Crystal, Space group, System, Method, Remark, Result, lab value
HgBaSi, P63/mmc, -, GGA-PBEsol, without LO-TO splitting, highest phonon wavenumber at q = 0 (without LO–TO splitting) 245 cm-1, -
NiZr2Si3, P63/mmc, -, HSE, -, lowest q = 0 optical phonon frequency ν_opt (minus sign if imaginary) 110.1 cm-1, -
Re3Fe2Co3, Pm, -, r²SCAN, doubtful, net spin moment 0.15 μB/atom, -
Mn2TaSc2, Cmmm, -, HSE, doubtful: it relaxed to a cell whose proportions differ from the given one's by over 8%, average DOS within approximately ±0.2 eV of the Fermi level 0.614 states/eV per atom; spin polarisation in the vicinity of the Fermi level -16.24 %; largest local spin magnetic moment μ_spin 4.095 μ_B, -
VPtGeSi, P4mm, -, LDA, -, average DOS within approximately ±0.2 eV of the Fermi level 0.647 states/eV per atom, -
SnAg4Pd2Mg8Si, C2/m, under 6 GPa, r²SCAN, -, unit-cell parameter a 15.23 angstrom; unit-cell parameter b 4.510 angstrom; unit cell dimension c 7.878 angstrom; density 6.127 g cm⁻³; avg. NN distance r_NN 2.709 angstrom; shortest Si–X distance (X in the first shell) 2.737 angstrom, -
SnPbSeTe, Pmm2, -1.2% equibiaxial strain in (001), r²SCAN, -, mean atomic volume 30.9 Å³/atom, -
Ga2InS4, Pm, -, r2SCAN+D3(BJ), -, mean atomic volume 20.2 Å³/atom, -
Au2Ag3, I4/mmm, -, MS-PBEl, -, mean atomic volume 17.0 Å³/atom, -
SnLaSr2O, P4/mmm, -, r²SCAN, -, mean atomic volume 26.6 Å³/atom, -
C4H9Cl2F3O3PSeSb, P21/c, -, r2SCAN+D3(BJ), doubtful: two programs disagree under rVV10, direction-averaged hole mass m_h (harmonic mean) 3.330 m0, -
Al5As4Sb, R-3m, -, HSE, -, calculated energy band gap 0.00 eV, -
ordered ZrAs0.25P0.75, Pm-3m, -, GGA-PBEsol, -, lowest q = 0 optical phonon frequency ν_opt (minus sign if imaginary) 88.04 cm-1, -
Ru2BaGe2, Fddd, "(010) biaxial strain, ε_∥ = +3%, ε_⊥ = 0", PET-OMAD-S (machine-learned potential), -, total energy per atom referenced to zero strain 25.45 meV per atom; direction-averaged in-plane stress σ_ip (positive for tension) 6.013 GPa, -
BiIn2Ni3, P63/mmc, -, OFR2, doubtful: it includes the strain energy of another functional's geometry, energy difference ΔE with respect to the P-6m2 ordered configuration 7.674 meV per atom, -
wurtzite InN, -, -, r2SCAN+D3(BJ), -, mean atomic volume 15.4 Å³/atom, volume 15.39 Å³/atom (diffraction)